Formula; Space group; Case; Theory; Remark; Result; observed
WMnCrAl; F-43m; -; hybrid DFT (HSE06); -; "near-Fermi-level density of states (DOS, window half-width ≈ 0.2 eV) 0.473 states/eV per atom; spin polarization near EF 18.64 %; maximum site-projected spin moment 3.881 Bohr magnetons"; -
Ca2AlSi3; Imm2; -; HISS; -; calculated electronic band gap 0.0 eV; -
Hf3Ru6In2Ga; Immm; -; BEEF-vdW; -; volume per atom 17 A^3/atom; -
Ra2AsPH2; Pm; -; DFT-PBEsol; doubtful; static dielectric constant κ 16; -
Ag3CuAl4; P4/mmm; lattice parameters set to Ru3CuAl4 values; AM05; -; calculated electronic band gap 0.0 eV; -
zinc aluminate spinel; Fd-3m; ε_[110] = -1.5%, uniaxial; HSE06+BSE; -; BSE refractive index at 589 nm 1.831; unstrained ZnAl2O4 (Fd-3m): refractive index = 1.805 (at 589 nm)
Pt2InF8; C2/m; +3% biaxial strain in the (010) plane, other dimensions held; HISS; -; near-Fermi-level density of states (DOS, window half-width ≈ 0.4 eV) 0.171 states/eV per atom; -
SbAsO4; I41/a; -; DFT-PBEsol; doubtful: the cell is unstable against strain in DFT; "elastic constant C11 197.4 GPa; elastic constant C12 167.0 GPa; elastic constant C13 96.85 GPa; elastic constant C33 181.7 GPa; elastic constant C44 -30.38 GPa"; -
Sr2Cu2CdO2Se2; I4/mmm; -; r2SCAN+rVV10; -; conduction-band effective mass 0.18 m₀; -
Ti2Ni2GeSi; R3m; -; DFT (r2SCAN); -; volume per atom 14 A^3/atom; -
B2 CoFe; -; +2.4% isotropic strain within the (110) plane; DFT (r2SCAN); -; magnetic moment 2.4 μB per atom; unstrained Fe0.5Co0.5 (Pm-3m): saturation moment per atom = 2.42 μB (magnetization)
LaY2ZrO; P4/mmm; -; SCAN+rVV10; -; near-Fermi-level density of states (DOS, window half-width ≈ 0.2 eV) 0.978 states/eV per atom; -
V4C2SSe; P-6m2; -; hybrid DFT (HSE06); -; "near-Fermi-level density of states (DOS, window half-width ≈ 0.2 eV) 0.144 states/eV per atom; Voigt–Reuss–Hill shear modulus 80.87 GPa; Young's modulus E in the Hill approximation 214.5 GPa; elastic constant C11 295.5 GPa; elastic constant C12 207.9 GPa; elastic constant C13 122.7 GPa"; -
Sc4AsS4; I4/m; -; TM; -; ΔHf -1.9 eV atom⁻¹; -
Bi2OS2; P4/nmm; -; r2SCAN+D3(BJ); without LO-TO splitting; highest optical phonon frequency at Γ 484 cm-1; -
CdY2ScC; P4/mmm; -; DFT (r2SCAN); -; near-Fermi-level density of states (DOS, window half-width ≈ 0.2 eV) 0.722 states/eV per atom; -
PtAl4Si; R-3m; -; PET-OMAD-S (machine-learned potential); without LO-TO splitting; highest optical phonon frequency at Γ 320 cm-1; -
Zr5Cd; Cmmm; -; DFT (r2SCAN); -; "crystallographic density Dx 6.957 g/cm^3; mean distance to the closest neighbouring atom 3.167 Å; lattice parameter along the a axis 4.492 Å; unit cell dimension b 13.53 Å; c lattice constant 4.467 Å; avg. NN distance at the Cd site (12 neighbors) 3.171 Å"; -
Y2PtCu; Amm2; lattice parameters set to La2PtCu values; DFT-PBEsol; -; "mean distance to the closest neighbouring atom 2.865 Å; avg. NN distance at the Y site (7 neighbors) 3.069 Å"; -
K3Ta2BiO9; P-3m1; -; MACE-MPA-0 (machine-learned potential); -; bulk modulus B 141 GPa; -
Zr2NiSi2; P4/mbm; -; rSCAN; -; near-Fermi-level density of states (DOS, window half-width ≈ 0.2 eV) 0.429 states/eV per atom; -
AgPO3; C2/m; -; HISS+SOC; -; conduction-band effective mass 0.52 m₀; -
Lu2GaTe; R-3m; -; DFT (r2SCAN); -; ΔHf -1.0 eV atom⁻¹; -
InGa3P3Sb; R3m; -; GFN1-xTB (tight binding); -; volume per atom 25 A^3/atom; -